DFT results

HSEsol run on EuPd2Si2 (space group I4/mmm) (remark: without LO-TO splitting) finished: highest optical phonon frequency at Γ = 353 cm-1; vs observed: highest zone-centre phonon = 339 cm⁻¹ (tetragonal ThCr2Si2-type, single crystal, 300 K, Raman scattering)
r2SCAN run on B6P (space group R-3m) finished: E_f = -0.33 eV per atom; vs observed: formation enthalpy = -129.7 kJ/mol (298 K, from white phosphorus; uncertainty up to 25 kcal/mol; assumed Debye temperature used, vapour equilibrium)
RPBE run on α-BeSO4 finished: a = 4.687 angstrom, cell parameter along the c axis = 7.041 angstrom; vs observed: a = 4.49, c = 6.9 Å (diffraction)
PBEsol run on ZrNiSn half-Heusler finished: isotropic modulus of rigidity = 80.0 GPa, isotropic Young's modulus = 200 GPa, isotropic Poisson ratio ν = 0.253, stiffness matrix element C11 = 259 GPa, stiffness matrix element C12 = 73.3 GPa, stiffness matrix element C13 = 73.3 GPa; vs observed: shear modulus = 75.1 GPa (half-Heusler, isotropic polycrystal, printed as c44, RUS), Young's modulus = 187.7 GPa (half-Heusler, polycrystal, RUS), Poisson's ratio = 0.249 (half-Heusler, polycrystal, RUS)
r2SCAN+D4 run on pyrite-type PtSb2 (space group Pa-3) finished: E_f = -0.54 eV per atom; vs observed: formation enthalpy = -161 kJ/mol, or -0.556 eV per atom (at 298 K, by direct synthesis calorimetry)
OFR2 run on rutile MnF2 (space group P42/mnm) finished: E_f = -2.37 eV per atom; vs observed: formation enthalpy = -189 kcal/mol (single crystal, 298 K)
LDA run on Nb2AlC MAX phase (space group P63/mmc) finished: E_f = -0.58 eV per atom
r2SCAN0 run on CsCu2I3 (space group Cmcm), on the r2SCAN+rVV10 structure finished: theoretical min. direct gap = 4.25 eV
optB86b-vdW run on cooperite (PtS) finished: E_f = -0.42 eV per atom; vs observed: formation enthalpy = -82.43 kJ/mol (cooperite, 298.15 K)
RPBE run on diopside (CaMgSi2O6) (space group C2/c) (remark: of the electrons alone, at long wavelengths) finished: n = 1.72, n_max − n_min = 0.0422; vs observed: refractive index = 1.67 (diopside, at 589 nm, single value), size of the birefringence = 0.03 (diopside, single crystal, at 589 nm, natural mineral, gamma minus alpha)
rVV10 run on CeCoIn5 (space group P4/mmm) finished: atomic volume = 23.8 A^3/atom; vs observed: volume = 22.80 Å³/atom (diffraction)
PBE run on rock-salt NbC (space group Fm-3m) finished: a = 4.485 angstrom; vs observed: a = 4.469 Å (NaCl type, 293 K)